Simulation summary

197Au Mössbauer spectroscopy of aurous chloride (space group I41/amd, #141) was studied in r²SCAN+rVV10, where its gold quadrupole splitting Δ equals -3.34 mm/s, its Au-site V_zz equals -31.4 ×10²¹ V/m² and its electric field gradient asymmetry η at the gold nucleus equals 0.07. The 197Au Mössbauer spectrum of LaYAu (space group P4/nmm) was studied in r²SCAN, where its gold quadrupole splitting Δ equals 1.44 mm/s, its Au-site V_zz equals 13.6 ×10²¹ V/m² and its electric field gradient asymmetry η at the gold nucleus equals 0.00. Mn3Ir (space group P4/mmm) was studied in r²SCAN + spin-orbit coupling, where its orbital moment of Ir for c-axis magnetisation equals 0.029 μB and its orbital magnetic moment of iridium with spins along the a axis equals -0.009 μB. Within r²SCAN, UPt (space group Cmcm) is found to have a Pt-site V_zz of 12.9 ×10²¹ V/m² and an electric field gradient asymmetry η at the platinum nucleus of 0.03. Within r²SCAN, Hg2ZnS3 (space group Cmc21, #36) is found to have a hole polaron effective mass of 0.96 m_0. Within HSE, Ti4O7 (space group P-1) is found to have a local spin moment on Ti of 0.66 μB. AgPSe3 (space group C2/m, #12) was studied in HSE06 + spin-orbit coupling, where its undoped Seebeck coefficient at 900 K equals -29 μV K⁻¹. Np(HPO3)2 (space group P-3m1) was studied in r²SCAN+rVV10, where its average partial charge on neptunium by Bader partitioning equals 2.76 e, its average partial charge on hydrogen by Bader partitioning equals -0.57 e, its average partial charge on phosphorus by Bader partitioning equals 3.68 e and its average partial charge on oxygen by Bader partitioning equals -1.50 e. Within r²SCAN + spin-orbit coupling, LaFe2Ga2C (space group P4/mmm, #123) is found to have a magnetocrystalline anisotropy coefficient of -0.21 MJ/m³ and a MAE of -0.059 meV per magnetic atom. rhombohedral germanium telluride (11-20) on hexagonal SrIn2P2(0001) was studied in r²SCAN+rVV10 with HSE06 band edges (remark: this method missed its lab check), where its VBM of GeTe relative to SrIn2P2 equals 0.12 eV and its CBM of GeTe relative to SrIn2P2 equals -0.28 eV. Within G0W0@HSE06, AlVTe2O8 (space group P21/c, #14) (after r2SCAN+rVV10 structural relaxation) is found to have a computed band gap of 4.75 eV. When it is measured, the band gap is 2.9 eV (UV-vis diffuse reflectance). 193Ir Mössbauer spectroscopy of InAlIrO6 (space group P-31c, #163) was studied in r²SCAN, where its iridium quadrupole splitting Δ equals 0.93 mm/s, its Ir-site V_zz equals 6.01 ×10²¹ V/m² and its electric field gradient asymmetry η at the iridium nucleus equals 0.04.